Relaxed structures from a DFT study of Se on O's site in GeO2 (P42/mnm)

They can include metastable forms and reference structures, such as a clean host or a free molecule. Learned potentials proposed many of the starting structures, and made any amorphous part.

A periodic cell (Ge32O63Se, charge +2, net moment 2 μB), relaxed in HSE06 with forces of up to 0.21 eV/Å left:
96
Lattice="0 8.8233 -5.7402 8.8233 0 -5.7402 -8.8233 0 -5.7402" pbc="T T T"
O 0.923 7.834 -15.566
Ge 0.002 4.435 -14.359
O -1.376 7.489 -14.35
O 0.863 3.585 -12.925
O -0.844 5.297 -12.924
Ge -2.199 6.643 -12.906
Ge 2.213 6.626 -12.895
O -3.574 7.985 -12.911
O 0.855 7.98 -12.904
O 5.29 7.989 -12.906
Se 0.56 1.244 -11.48
O 3.025 3.029 -11.48
O -1.357 3.103 -11.48
Ge -4.353 4.387 -11.48
Ge 4.417 4.426 -11.48
Ge -0.003 4.469 -11.48
O -3.052 5.775 -11.48
O 1.357 5.775 -11.481
O 5.748 5.766 -11.48
O 7.43 7.433 -11.48
O -5.793 7.495 -11.48
O -1.355 7.49 -11.48
O 3.076 7.477 -11.48
O 5.252 3.553 -10.055
O -5.242 5.245 -10.07
O 3.561 5.251 -10.053
Ge -2.199 6.643 -10.055
Ge 2.213 6.626 -10.066
O 0.855 7.98 -10.056
O 5.29 7.989 -10.055
Ge -2.21 2.232 -10.028
Ge 2.275 2.288 -9.951
O -3.54 3.57 -10.036
O 0.863 3.586 -10.035
O -0.844 5.297 -10.037
Ge -6.473 6.57 -9.96
Ge 6.552 6.6 -10.011
O -3.574 7.985 -10.049
O -0.874 0.905 -9.933
O -5.735 3.092 -8.659
O 3.133 7.455 -8.657
Ge -4.395 0.02 -8.62
Ge -0.024 0.032 -8.557
Ge 4.428 0.02 -8.601
O -3.078 1.375 -8.598
O 1.363 1.383 -8.567
O 5.746 1.375 -8.623
O -1.367 3.107 -8.584
O 3.088 3.092 -8.562
O 7.456 3.107 -8.636
Ge -4.383 4.417 -8.598
Ge 0.003 4.436 -8.601
Ge 4.44 4.417 -8.622
O -7.399 5.714 -8.584
O 1.424 5.714 -8.637
O -3.08 5.768 -8.632
O 5.744 5.768 -8.589
O -5.691 7.455 -8.564
O -1.377 7.489 -8.61
O 0.923 7.832 -7.394
Ge -6.548 2.288 -7.27
Ge 2.351 6.57 -7.261
O -5.311 0.856 -7.174
O 3.571 0.866 -7.171
Ge -2.214 2.213 -7.175
Ge 6.613 2.232 -7.192
O -3.571 3.553 -7.165
O 5.284 3.569 -7.185
O 3.581 5.245 -7.151
O -5.263 5.251 -7.168
O -0.859 5.305 -7.172
Ge -2.271 6.6 -7.209
O -0.864 0.873 -7.145
Ge 2.211 2.212 -7.142
O 0.872 3.613 -7.146
Ge -4.406 0.027 -5.74
Ge 0.004 0.004 -5.74
Ge 4.429 0.025 -5.74
O -3.08 1.37 -5.74
O 1.35 1.368 -5.74
O 5.786 1.376 -5.74
O -1.377 3.072 -5.74
O 3.084 3.068 -5.74
Ge -0.069 4.376 -5.74
O 1.222 5.986 -5.74
Ge 0.314 7.758 -5.74
O -5.312 0.857 -4.307
O -0.863 0.874 -4.336
O 3.571 0.866 -4.31
Ge -2.214 2.213 -4.306
Ge 2.211 2.212 -4.338
O 0.871 3.612 -4.334
O -0.859 5.304 -4.308
Ge -0.024 0.032 -2.923
O 1.363 1.383 -2.913
O -0.875 0.905 -1.548

A periodic cell (Ge32O63Se, charge +4), relaxed in DD-RSH-CAM:
96
Lattice="0 8.8233 -5.7402 8.8233 0 -5.7402 -8.8233 0 -5.7402" pbc="T T T"
O 0.944 7.855 -15.596
O -1.359 7.501 -14.366
O 3.138 7.46 -14.291
Ge 0.029 8.795 -14.277
O 0.868 3.531 -12.915
O -0.825 5.282 -12.923
Ge 2.226 6.612 -12.89
Ge -2.19 6.656 -12.902
O -3.576 8.01 -12.92
O 0.876 7.974 -12.889
O 5.294 7.999 -12.899
Se 0.134 1.071 -11.48
O 2.962 2.972 -11.481
O -1.335 3.075 -11.48
Ge -4.387 4.436 -11.48
Ge 0.026 4.468 -11.48
O -3.044 5.8 -11.48
O 1.376 5.759 -11.48
O 5.746 5.76 -11.48
O -5.79 7.495 -11.481
O -1.346 7.499 -11.48
O 3.082 7.46 -11.48
O -0.858 0.964 -10.054
O 5.24 3.545 -10.052
O 3.565 5.23 -10.06
O -5.232 5.271 -10.062
Ge 2.227 6.612 -10.071
Ge -2.19 6.656 -10.059
O 0.876 7.973 -10.071
O 5.294 7.999 -10.062
Ge -2.296 2.315 -10.03
O 0.867 3.531 -10.046
O -3.554 3.624 -10.047
O -0.825 5.282 -10.038
Ge 6.542 6.596 -10.014
O -3.576 8.01 -10.041
Ge 2.338 2.354 -9.896
Ge -6.441 6.588 -9.94
O -5.717 3.117 -8.704
O 3.138 7.46 -8.671
Ge 0.028 8.795 -8.684
Ge -4.396 0.024 -8.628
Ge 4.428 0.024 -8.592
O -3.062 1.378 -8.621
O 1.366 1.383 -8.624
O 5.761 1.378 -8.599
O -1.378 3.095 -8.599
O 7.446 3.095 -8.622
Ge -8.816 4.429 -8.618
Ge -4.373 4.449 -8.594
Ge 0.008 4.429 -8.602
Ge 4.451 4.449 -8.627
O -7.393 5.722 -8.584
O 1.431 5.721 -8.637
O -3.064 5.785 -8.632
O 5.76 5.785 -8.588
O -1.359 7.502 -8.595
O 3.106 3.117 -8.517
O 0.943 7.853 -7.366
Ge -6.484 2.354 -7.325
Ge 2.382 6.588 -7.282
O -5.328 0.876 -7.169
O -0.838 0.863 -7.183
O 3.562 0.866 -7.172
Ge -2.212 2.2 -7.183
Ge 6.528 2.316 -7.191
O -3.583 3.545 -7.168
O 0.855 3.59 -7.154
O 5.269 3.624 -7.174
O -5.258 5.23 -7.16
O -0.852 5.294 -7.167
O 3.591 5.271 -7.159
Ge -2.281 6.596 -7.207
Ge 2.208 2.212 -7.133
Ge -4.404 0.038 -5.74
Ge 0.008 0.006 -5.74
Ge 4.415 0.02 -5.74
O -3.063 1.361 -5.74
O 1.347 1.367 -5.74
O 5.761 1.417 -5.74
O -1.383 3.04 -5.74
O 3.072 3.082 -5.74
Ge -0.09 4.329 -5.74
Ge -4.368 4.44 -5.74
O 1.243 5.966 -5.74
O -1.407 7.393 -5.74
Ge 0.31 7.56 -5.74
O -5.329 0.877 -4.311
O -0.838 0.863 -4.298
O 3.562 0.866 -4.309
Ge -2.212 2.2 -4.297
Ge 2.208 2.211 -4.348
O 0.854 3.59 -4.327
O -0.852 5.293 -4.313
O 1.366 1.383 -2.855
O -0.858 0.965 -1.427

A periodic cell (Ge32O63Se, charge +3, net moment 1 μB), relaxed in DD-RSH-CAM:
96
Lattice="0 8.8233 -5.7402 8.8233 0 -5.7402 -8.8233 0 -5.7402" pbc="T T T"
O 0.936 7.867 -15.596
Ge 0.003 4.438 -14.359
O -1.373 7.477 -14.351
O 0.845 3.554 -12.928
O -0.84 5.289 -12.922
Ge -2.198 6.648 -12.9
Ge 2.21 6.626 -12.898
O -3.58 7.993 -12.914
O 0.854 7.994 -12.917
O 5.286 7.99 -12.902
Se 0.329 1.146 -11.62
O 2.972 2.988 -11.477
O -1.36 3.098 -11.476
Ge -4.374 4.414 -11.465
Ge 0.004 4.467 -11.484
O -3.05 5.787 -11.472
O 1.365 5.763 -11.489
O 5.746 5.762 -11.476
O -5.8 7.497 -11.482
O -1.359 7.492 -11.478
O 3.072 7.465 -11.486
O 3.562 5.236 -10.059
O -5.245 5.256 -10.057
Ge -2.199 6.646 -10.053
Ge 2.22 6.609 -10.076
O 0.86 7.96 -10.088
O 5.29 7.994 -10.057
Ge -2.238 2.245 -10.015
O 0.864 3.543 -10.047
O 5.233 3.546 -10.048
O -3.555 3.582 -10.034
O -0.828 5.287 -10.035
Ge 6.548 6.605 -10.011
O -3.587 8.004 -10.042
O -0.932 0.896 -9.914
Ge 2.345 2.376 -9.891
Ge -6.462 6.587 -9.948
O -5.746 3.089 -8.663
O 3.128 7.453 -8.669
Ge 0.023 8.799 -8.703
Ge -4.397 0.022 -8.623
Ge -0.029 0.024 -8.571
Ge 4.423 0.022 -8.593
O -3.095 1.387 -8.589
O 1.378 1.409 -8.62
O 5.773 1.368 -8.594
O -1.382 3.105 -8.581
O 7.436 3.108 -8.626
Ge -4.39 4.415 -8.591
Ge 0 4.424 -8.602
Ge 4.452 4.452 -8.618
O -7.403 5.729 -8.587
O 1.436 5.7 -8.646
O -3.071 5.773 -8.63
O 5.749 5.778 -8.59
O -5.694 7.461 -8.559
O -1.378 7.505 -8.601
O 3.111 3.129 -8.508
O 0.91 7.8 -7.404
Ge -6.552 2.276 -7.289
Ge 2.364 6.574 -7.279
O -5.32 0.853 -7.172
O -0.856 0.875 -7.157
O 3.569 0.868 -7.172
Ge -2.223 2.205 -7.171
Ge 6.547 2.311 -7.181
O -3.584 3.551 -7.157
O 5.267 3.611 -7.17
O -5.261 5.239 -7.164
O -0.855 5.295 -7.17
Ge -2.281 6.591 -7.207
Ge 2.205 2.211 -7.132
O 0.855 3.599 -7.146
O 3.591 5.268 -7.146
Ge 0.001 0.006 -5.756
Ge -4.41 0.032 -5.74
Ge 4.425 0.02 -5.742
O -3.075 1.364 -5.73
O 1.351 1.367 -5.743
O 5.788 1.389 -5.75
O -1.39 3.054 -5.733
O 3.073 3.077 -5.737
Ge -0.09 4.345 -5.738
Ge -4.387 4.437 -5.741
O 1.228 5.982 -5.738
O -1.399 7.407 -5.748
Ge 0.314 7.636 -5.745
O -5.328 0.881 -4.309
O -0.847 0.861 -4.316
O 3.575 0.863 -4.317
Ge -2.216 2.203 -4.294
Ge 2.215 2.212 -4.342
O 0.853 3.601 -4.33
O -0.858 5.298 -4.311
O 1.372 1.355 -2.921
O -0.773 1.002 -1.503

A periodic cell (Ge32O63Se, charge +2), relaxed in DD-RSH-CAM with forces of up to 0.24 eV/Å left:
96
Lattice="0 8.8233 -5.7402 8.8233 0 -5.7402 -8.8233 0 -5.7402" pbc="T T T"
O 1.039 8.133 -15.747
O -1.299 7.428 -14.366
O 0.882 3.481 -12.906
O -0.819 5.227 -12.923
Ge -2.174 6.62 -12.918
Ge 2.208 6.603 -12.937
O -3.52 7.98 -12.935
O 0.863 7.966 -12.903
O 5.296 7.958 -12.919
O -1.322 3.014 -11.476
Ge 0.032 4.411 -11.481
O 1.37 5.739 -11.504
O -3.039 5.764 -11.5
O 3.063 7.428 -11.499
O 7.421 7.432 -11.474
O -5.725 7.467 -11.507
O -1.332 7.453 -11.491
Ge 4.36 8.733 -11.491
Ge -4.357 8.811 -11.481
Ge 0.003 8.816 -11.462
O -3.564 3.587 -10.083
O 5.246 3.557 -10.054
O -0.846 5.246 -10.055
O 3.559 5.238 -10.074
O -5.226 5.271 -10.056
Ge -6.523 6.582 -10.066
Ge -2.185 6.614 -10.068
Ge 2.211 6.591 -10.061
O 0.877 7.944 -10.09
O 5.301 7.957 -10.056
O 0.84 3.542 -10.033
Ge 6.599 6.539 -10.023
O -3.533 7.962 -10.048
Ge 2.216 2.265 -9.924
Ge -2.257 2.352 -9.946
O -1.059 0.876 -9.795
O -5.699 3.099 -8.699
O 1.405 5.696 -8.657
O 3.106 7.442 -8.656
O -3.126 1.437 -8.577
O 5.734 1.411 -8.637
O -1.367 3.12 -8.556
O 3.077 3.069 -8.563
Ge -8.793 4.412 -8.624
Ge -4.383 4.445 -8.609
Ge 0.02 4.437 -8.599
Ge 4.402 4.429 -8.629
O -3.055 5.735 -8.633
O 5.777 5.746 -8.598
O -7.464 5.788 -8.641
O -5.715 7.437 -8.603
O -1.376 7.439 -8.628
Ge 0.052 8.739 -8.636
Ge 4.436 8.808 -8.628
Ge -0.005 0.026 -8.519
O 1.338 1.382 -8.487
O 0.835 7.825 -7.351
Ge -6.437 2.283 -7.316
Ge 6.587 2.342 -7.269
O -5.225 0.855 -7.194
O -3.581 3.557 -7.166
O 0.861 3.585 -7.155
O 5.252 3.569 -7.166
O -5.275 5.233 -7.181
O -0.836 5.287 -7.166
O 3.567 5.272 -7.195
Ge -2.219 6.55 -7.217
Ge 2.177 6.636 -7.224
O -0.871 0.845 -7.13
O 3.613 0.854 -7.15
Ge -2.212 2.213 -7.147
Ge 2.21 2.216 -7.125
Ge 4.4 4.462 -5.768
O -3.057 5.743 -5.752
Ge 7.708 0.318 -5.737
O 5.998 1.219 -5.747
O 1.369 1.347 -5.724
O -3.051 1.353 -5.731
O -5.818 2.982 -5.748
O -1.353 3.063 -5.734
O 3.074 3.071 -5.737
Ge -4.397 4.409 -5.743
Ge 0.025 4.428 -5.738
O 1.38 5.792 -5.73
Se -7.616 0.587 -5.523
O -5.243 0.835 -4.29
O -0.82 0.834 -4.293
O 3.617 0.852 -4.343
Ge -2.187 2.196 -4.321
Ge 2.214 2.195 -4.338
O 0.871 3.566 -4.306
O -0.835 5.274 -4.319
Ge -4.383 0.002 -2.871
O 1.425 1.357 -2.874
O -1.359 3.119 -2.918
O -0.957 0.919 -1.635

A periodic cell (Ge32O63Se, charge +1, net moment 1 μB), relaxed in DD-RSH-CAM with forces of up to 0.29 eV/Å left:
96
Lattice="0 8.8233 -5.7402 8.8233 0 -5.7402 -8.8233 0 -5.7402" pbc="T T T"
O 0.742 7.87 -15.755
O 3.035 7.493 -14.367
O -1.389 7.45 -14.344
Ge -0.006 8.811 -14.335
O 0.888 3.598 -12.93
O -0.846 5.265 -12.914
Ge -2.194 6.632 -12.898
Ge 2.214 6.62 -12.924
O 5.247 7.944 -12.922
O -3.56 7.965 -12.91
O 0.845 7.964 -12.914
O -1.304 3.029 -11.481
O 3.11 3.146 -11.481
Ge -4.407 4.427 -11.481
Ge 0.01 4.448 -11.481
O -3.037 5.775 -11.481
O 1.367 5.771 -11.482
O 7.318 7.342 -11.481
O -5.824 7.547 -11.481
O -1.346 7.48 -11.481
O 3.054 7.47 -11.481
Ge 8.506 8.575 -11.481
Ge -0.006 8.817 -11.481
Ge 4.401 8.817 -11.481
O -3.542 3.577 -10.067
O -5.244 5.298 -10.069
Ge -2.194 6.632 -10.064
O -3.56 7.965 -10.052
O -0.917 0.784 -10.034
Ge -2.215 2.213 -10.05
O 0.888 3.599 -10.031
O 5.269 3.567 -10.022
O -0.846 5.265 -10.049
O 3.574 5.279 -10.021
Ge -6.63 6.613 -10.047
Ge 2.213 6.62 -10.039
Ge 6.546 6.55 -9.996
O 5.247 7.944 -10.04
O 0.845 7.964 -10.048
Ge 2.342 2.402 -9.89
O -5.714 3.128 -8.724
O -3.065 5.75 -8.65
Ge -4.402 0.003 -8.615
O -3.047 1.361 -8.62
O 1.387 1.387 -8.568
O 5.776 1.361 -8.603
O -1.337 3.053 -8.627
Ge -0.004 4.425 -8.601
Ge -4.378 4.451 -8.637
Ge 4.445 4.451 -8.585
O 5.758 5.75 -8.572
O -7.456 5.751 -8.611
O 1.367 5.751 -8.611
O -1.39 7.45 -8.619
O 3.035 7.493 -8.596
Ge -0.005 8.81 -8.627
O 3.109 3.129 -8.499
Ge -6.48 2.401 -7.332
O -5.179 0.915 -7.203
O -0.85 0.851 -7.179
O 3.573 0.854 -7.167
Ge -2.2 2.217 -7.186
Ge 6.608 2.213 -7.173
O -3.554 3.567 -7.201
O 0.843 3.569 -7.167
O 5.281 3.577 -7.155
O -5.249 5.279 -7.202
O -0.877 5.261 -7.178
O 3.579 5.298 -7.154
Ge -2.277 6.55 -7.226
Ge 2.194 6.613 -7.176
O 0.742 7.87 -7.207
Ge 2.188 2.187 -7.133
Ge -4.354 0.025 -5.741
Se -7.405 1.135 -5.741
O 1.342 1.338 -5.741
O 5.776 1.344 -5.741
O -3.028 1.36 -5.741
O -1.357 3.063 -5.741
O 3.047 3.056 -5.741
Ge -4.393 4.431 -5.741
Ge -0.009 4.405 -5.741
O -3.092 5.727 -5.741
O 1.349 5.765 -5.741
O -5.18 0.915 -4.28
O -0.85 0.851 -4.303
O 3.573 0.854 -4.316
Ge -2.2 2.217 -4.296
Ge 2.188 2.187 -4.349
O 0.843 3.568 -4.314
O -0.877 5.261 -4.304
Ge -4.402 0.003 -2.868
O 1.387 1.386 -2.914
O -1.337 3.052 -2.856
Ge -0.004 4.425 -2.88
O -0.917 0.784 -1.448

A periodic cell (Ge32O63Se), relaxed in DD-RSH-CAM with forces of up to 0.24 eV/Å left:
96
Lattice="0 8.8233 -5.7402 8.8233 0 -5.7402 -8.8233 0 -5.7402" pbc="T T T"
O 0.731 7.853 -15.728
O 3.042 7.491 -14.364
O -1.392 7.45 -14.339
Ge -0.002 8.807 -14.334
O 0.858 3.619 -12.934
O -0.859 5.274 -12.914
Ge -2.206 6.628 -12.9
Ge 2.214 6.623 -12.923
O -3.545 7.951 -12.91
O 0.844 7.96 -12.906
O 5.252 7.954 -12.92
O -1.321 3.041 -11.481
O 3.097 3.165 -11.481
Ge -4.417 4.427 -11.481
Ge -0.002 4.448 -11.481
O -3.046 5.76 -11.481
O 1.366 5.771 -11.482
O -5.749 7.448 -11.481
O 7.349 7.387 -11.481
O -1.348 7.471 -11.481
O 3.057 7.474 -11.481
Ge 8.504 8.691 -11.481
Ge -0.01 8.814 -11.481
O -3.554 3.569 -10.061
O -5.257 5.276 -10.055
Ge -2.206 6.628 -10.062
O -3.545 7.952 -10.053
O 0.845 7.96 -10.056
O -0.944 0.797 -10.003
Ge -2.214 2.22 -10.044
O 0.859 3.619 -10.028
O 5.271 3.571 -10.027
O -0.859 5.274 -10.048
O 3.578 5.288 -10.026
Ge -6.636 6.622 -10.045
Ge 2.214 6.623 -10.04
Ge 6.564 6.569 -10.005
O 5.252 7.953 -10.043
Ge 2.27 2.383 -9.929
O -5.742 3.112 -8.686
Ge -4.384 0.006 -8.611
O -3.035 1.369 -8.623
O 1.366 1.373 -8.558
O 5.789 1.369 -8.6
O -1.341 3.068 -8.618
O 7.482 3.067 -8.605
Ge -4.391 4.439 -8.628
Ge -0.008 4.436 -8.602
Ge 4.432 4.44 -8.594
Ge 8.815 4.436 -8.621
O -7.453 5.749 -8.606
O -3.066 5.748 -8.637
O 1.37 5.75 -8.617
O 5.758 5.748 -8.586
O -1.392 7.45 -8.623
O 3.042 7.491 -8.599
Ge -0.002 8.807 -8.629
O 3.081 3.113 -8.536
Ge -6.554 2.384 -7.292
O -0.85 0.848 -7.174
O -5.108 0.919 -7.227
O 3.576 0.858 -7.167
Ge -2.2 2.216 -7.183
Ge 6.609 2.22 -7.178
O -3.552 3.571 -7.195
O 0.843 3.572 -7.169
O 5.269 3.569 -7.161
O -5.245 5.288 -7.197
O -0.871 5.27 -7.176
O 3.567 5.276 -7.167
Ge -2.26 6.569 -7.217
Ge 2.187 6.622 -7.177
O 0.732 7.854 -7.234
Ge 2.189 2.187 -7.146
Ge -4.371 0.023 -5.741
Ge 4.403 0.004 -5.741
Se -7.256 0.981 -5.741
O 1.345 1.342 -5.741
O 5.776 1.349 -5.741
O -3.013 1.36 -5.741
O -1.353 3.071 -5.742
O 3.043 3.054 -5.741
Ge -4.396 4.43 -5.741
Ge -0.003 4.411 -5.741
O -3.08 5.74 -5.741
O 1.345 5.763 -5.741
O -0.85 0.848 -4.308
O -5.108 0.92 -4.255
O 3.576 0.858 -4.316
Ge -2.2 2.216 -4.3
Ge 2.189 2.187 -4.336
O 0.843 3.572 -4.313
O -0.872 5.27 -4.307
Ge -4.384 0.006 -2.871
O 1.366 1.374 -2.925
O -0.944 0.797 -1.479

A periodic cell (Ge32O63Se, charge +2, net moment 2 μB), relaxed in DD-RSH-CAM:
96
Lattice="0 8.8233 -5.7402 8.8233 0 -5.7402 -8.8233 0 -5.7402" pbc="T T T"
O 0.913 7.826 -15.569
Ge 0.003 4.435 -14.358
O -1.381 7.482 -14.349
O 0.86 3.586 -12.926
O -0.841 5.294 -12.924
Ge -2.2 6.642 -12.905
Ge 2.214 6.624 -12.895
O -3.578 7.991 -12.913
O 0.851 7.982 -12.901
O 5.289 7.989 -12.905
Se 0.55 1.225 -11.48
O 3.011 3.021 -11.48
O -1.362 3.104 -11.48
Ge -4.356 4.394 -11.48
Ge 4.418 4.427 -11.48
Ge -0.003 4.469 -11.48
O -3.051 5.78 -11.48
O 1.36 5.777 -11.48
O 5.748 5.766 -11.48
O -5.795 7.494 -11.48
O -1.36 7.487 -11.48
O 3.072 7.472 -11.48
O 5.248 3.557 -10.056
O 3.566 5.249 -10.053
O -5.24 5.251 -10.068
Ge -2.199 6.642 -10.056
Ge 2.214 6.624 -10.066
O 0.851 7.982 -10.06
O 5.289 7.989 -10.055
Ge -2.212 2.239 -10.029
O -3.546 3.576 -10.038
O 0.86 3.586 -10.034
O -0.841 5.294 -10.037
Ge -6.472 6.574 -9.954
Ge 6.551 6.597 -10.012
O -3.578 7.991 -10.047
O -0.869 0.916 -9.912
Ge 2.281 2.296 -9.938
O -5.735 3.096 -8.667
O 3.128 7.457 -8.658
Ge -4.394 0.023 -8.621
Ge -0.021 0.026 -8.552
Ge 4.43 0.023 -8.599
O -3.074 1.379 -8.599
O 1.373 1.384 -8.563
O 5.75 1.379 -8.621
O -1.375 3.108 -8.584
O 3.088 3.096 -8.554
O 7.449 3.108 -8.637
Ge -4.382 4.419 -8.599
Ge 0.003 4.435 -8.602
Ge 4.441 4.419 -8.621
O -7.396 5.719 -8.582
O 1.427 5.719 -8.639
O -3.077 5.77 -8.63
O 5.747 5.77 -8.59
O -5.696 7.457 -8.563
O -1.381 7.482 -8.612
O 0.912 7.825 -7.392
Ge -6.542 2.296 -7.283
Ge 2.351 6.574 -7.267
O -5.304 0.86 -7.175
O 3.579 0.863 -7.168
Ge -2.217 2.212 -7.176
Ge 6.611 2.239 -7.192
O -3.575 3.557 -7.165
O 5.278 3.575 -7.182
O -5.258 5.249 -7.168
O -0.858 5.296 -7.173
O 3.583 5.25 -7.152
Ge -2.272 6.597 -7.209
O -0.86 0.87 -7.145
Ge 2.214 2.212 -7.14
O 0.863 3.613 -7.145
Ge -4.405 0.029 -5.74
Ge 0.002 0.005 -5.74
Ge 4.434 0.024 -5.74
O -3.076 1.371 -5.74
O 1.356 1.371 -5.74
O 5.795 1.378 -5.74
O -1.383 3.065 -5.74
O 3.079 3.07 -5.74
Ge -0.078 4.366 -5.74
O 1.225 5.997 -5.74
O -1.386 7.41 -5.74
Ge 0.315 7.73 -5.74
O -5.304 0.86 -4.305
O -0.86 0.87 -4.336
O 3.58 0.864 -4.313
Ge -2.217 2.212 -4.304
Ge 2.214 2.212 -4.34
O 0.863 3.613 -4.335
O -0.858 5.296 -4.308
Ge -0.021 0.026 -2.929
O 1.373 1.384 -2.917
O -0.869 0.916 -1.569

A periodic cell (Ge32O63Se, charge +3, atomic moments summing to 0.8 μB), relaxed in r2SCAN with forces of up to 0.43 eV/Å left:
96
Lattice="0 8.8233 -5.7402 8.8233 0 -5.7402 -8.8233 0 -5.7402" pbc="T T T"
O 0.929 7.815 -15.55
O -1.379 7.524 -14.369
Ge 0.013 8.812 -14.27
O 0.866 3.545 -12.907
O -0.839 5.301 -12.928
Ge -2.201 6.65 -12.91
Ge 2.218 6.614 -12.888
O -3.581 7.99 -12.915
O 0.864 7.951 -12.88
O 5.29 7.995 -12.903
O 3.003 3.014 -11.479
O -1.341 3.092 -11.489
Ge -4.366 4.4 -11.493
Ge 0 4.475 -11.476
O -3.054 5.776 -11.489
O 1.359 5.759 -11.472
O -5.801 7.501 -11.478
O -1.351 7.503 -11.484
O 3.081 7.478 -11.477
O 7.399 7.462 -11.469
Se 0.378 1.167 -11.374
O 5.249 3.54 -10.059
O 3.552 5.249 -10.055
O -5.231 5.26 -10.077
Ge -2.2 6.649 -10.059
Ge 2.211 6.629 -10.061
O 5.284 7.988 -10.057
O -0.781 0.986 -10.016
Ge -2.259 2.288 -10.035
O -3.538 3.597 -10.045
O 0.845 3.552 -10.039
O -0.853 5.299 -10.036
Ge -6.462 6.569 -9.95
Ge 6.536 6.594 -10.018
O -3.574 7.977 -10.047
O 0.866 7.987 -10.041
Ge 2.253 2.261 -9.95
O -5.71 3.125 -8.71
O 3.144 7.458 -8.661
Ge -4.405 0.021 -8.623
Ge 4.421 0.018 -8.598
O -3.049 1.349 -8.622
O 1.348 1.351 -8.56
O 5.729 1.372 -8.632
O -1.369 3.111 -8.593
O 3.078 3.088 -8.567
O 7.46 3.105 -8.634
Ge -4.371 4.447 -8.603
Ge 0.002 4.44 -8.6
Ge 4.429 4.41 -8.628
Ge 8.823 4.428 -8.619
O -7.395 5.687 -8.579
O 1.414 5.714 -8.633
O -3.074 5.774 -8.632
O 5.745 5.764 -8.585
O -5.685 7.454 -8.551
O -1.363 7.492 -8.606
O 0.958 7.872 -7.381
Ge -6.49 2.367 -7.311
Ge 2.359 6.578 -7.265
O -5.347 0.872 -7.162
O -0.859 0.874 -7.162
O 3.56 0.874 -7.168
Ge -2.213 2.205 -7.181
Ge 6.586 2.233 -7.205
O -3.585 3.53 -7.175
O 0.87 3.601 -7.151
O 5.282 3.567 -7.188
O -5.273 5.241 -7.165
O 3.575 5.243 -7.16
O -0.854 5.324 -7.166
Ge -2.275 6.612 -7.204
Ge 2.211 2.216 -7.143
Ge -4.411 0.025 -5.737
Ge 0.004 0.005 -5.728
Ge 4.417 0.024 -5.738
O -3.084 1.358 -5.748
O 1.338 1.361 -5.739
O 5.775 1.381 -5.729
O -1.382 3.071 -5.746
O 3.082 3.079 -5.74
Ge -4.401 4.421 -5.74
Ge -0.071 4.367 -5.742
O -3.081 5.75 -5.746
O 1.223 5.966 -5.741
Ge 0.311 7.676 -5.739
O -5.33 0.845 -4.309
O -0.862 0.885 -4.324
O 3.551 0.876 -4.303
Ge -2.218 2.208 -4.311
Ge 2.198 2.211 -4.342
O 0.87 3.598 -4.332
O -0.854 5.32 -4.311
Ge -0.028 0.03 -2.906
O 1.348 1.401 -2.852
O -0.943 0.866 -1.519

A periodic cell (Ge32O63Se, charge +3, atomic moments summing to 0.8 μB), relaxed in r2SCAN with forces of up to 0.45 eV/Å left:
96
Lattice="0 8.8233 -5.7402 8.8233 0 -5.7402 -8.8233 0 -5.7402" pbc="T T T"
O 0.987 8.041 -15.755
O -1.299 7.444 -14.369
O 0.874 3.477 -12.903
O -0.834 5.242 -12.916
Ge -2.174 6.623 -12.91
Ge 2.206 6.61 -12.921
O -3.522 7.984 -12.928
O 0.873 7.965 -12.902
O 5.324 7.969 -12.906
O -1.322 3.022 -11.478
Ge 0.025 4.412 -11.476
Ge 4.421 4.422 -11.48
Ge -4.423 4.457 -11.493
O 1.358 5.74 -11.488
O -3.048 5.77 -11.489
O 3.071 7.442 -11.487
O -5.732 7.482 -11.489
O -1.32 7.473 -11.484
Ge 4.367 8.752 -11.482
O -3.564 3.592 -10.077
O 5.249 3.552 -10.055
O 3.54 5.249 -10.059
Ge -2.174 6.624 -10.059
Ge 2.208 6.605 -10.051
O 0.885 7.962 -10.064
O 5.32 7.97 -10.051
Ge 2.261 2.254 -9.95
Ge -2.255 2.361 -9.95
O 0.845 3.493 -10.049
O -0.846 5.249 -10.047
O -5.226 5.285 -10.045
Ge 6.594 6.536 -10.018
Ge -6.535 6.564 -10.036
O -3.524 7.971 -10.036
O -1.009 0.929 -9.81
O -5.698 3.113 -8.71
O 7.459 3.143 -8.661
O 1.351 1.348 -8.56
O -3.136 1.429 -8.579
O 5.714 1.414 -8.632
O -1.37 3.139 -8.551
O 3.088 3.079 -8.567
Ge -8.803 4.418 -8.624
Ge 0.019 4.421 -8.598
Ge 4.41 4.429 -8.628
Ge -4.377 4.452 -8.603
O -3.049 5.749 -8.632
O 1.372 5.729 -8.632
O 5.764 5.745 -8.585
O -7.475 5.775 -8.622
O -5.712 7.454 -8.593
O -1.331 7.46 -8.606
O 3.105 7.46 -8.634
Ge 0.03 8.795 -8.646
Ge -0.011 0.013 -8.53
Ge -6.456 2.333 -7.311
Ge 6.578 2.359 -7.265
O 0.865 7.881 -7.258
O -5.279 0.866 -7.167
O 3.601 0.871 -7.151
O -3.582 3.55 -7.164
O 0.874 3.56 -7.168
O 5.244 3.575 -7.16
O -5.293 5.239 -7.175
O -0.829 5.29 -7.163
O 3.567 5.282 -7.188
Ge -2.212 6.548 -7.204
Ge 2.233 6.586 -7.205
O -0.872 0.864 -7.14
Ge -2.209 2.218 -7.148
Ge 2.217 2.211 -7.144
Ge -4.349 0 -5.736
Ge 0.005 0.004 -5.728
Ge 7.676 0.311 -5.739
O 5.966 1.223 -5.741
O 1.361 1.338 -5.739
O -3.064 1.359 -5.732
O -5.809 3.003 -5.739
O -1.345 3.081 -5.737
O 3.079 3.082 -5.741
Ge 0.024 4.417 -5.738
O -3.073 5.743 -5.746
O 1.381 5.775 -5.729
O -1.361 7.399 -5.73
Se -7.657 0.377 -5.635
O -5.271 0.845 -4.299
O -0.837 0.866 -4.301
O 3.598 0.87 -4.332
Ge -2.195 2.211 -4.321
Ge 2.211 2.198 -4.342
O 0.876 3.551 -4.303
O -0.836 5.284 -4.317
Ge -4.383 0.002 -2.86
Ge 4.428 -0.001 -2.879
O 1.401 1.348 -2.853
O -0.95 0.958 -1.641
